Simulation summary

WIr3 intermetallic (Pm-3m, No. 221)
functional: PBE
remark: without LO-TO splitting
highest zone-center phonon: 163 cm-1

WMo6C7 (P-6m2), -1.6% biaxial strain in the (11-20) plane
functional: PBEsol
volume: 10 Å³/atom

cubic CdF2
functional: vdW-DF-C09
electron effective mass: 0.36 m_e
experiment: electron mass = 0.4 m_e

cubic KCdF3
functional: PBE
volume: 18 Å³/atom
experiment: KCdF3 (Pnma): volume = 16.13 Å³/atom (diffraction)

aluminum gallium phosphide AlGa5P6 (Cm, No. 8), -1% biaxial strain in the (100) plane
functional: PBE
lattice constant a: 6.760 Å
lattice constant b: 11.56 Å
lattice constant c: 6.675 Å
density: 3.785 g/cm³
mean distance to the nearest neighbour: 2.367 Å
shortest distance from P to its first shell of neighbours: 2.364 Å

ordered Ba0.5Sr0.5V2O4 (P2_1, No. 4)
functional: PBE+U
formation energy: -2.6 eV/atom

TaNbSe8 (P422)
functional: revPBE
density of states at the Fermi level: 0.249 states/eV per atom

SICl (R-3, No. 148)
functional: r2SCAN+rVV10
hole mass (harmonic mean over directions): 0.945 m_e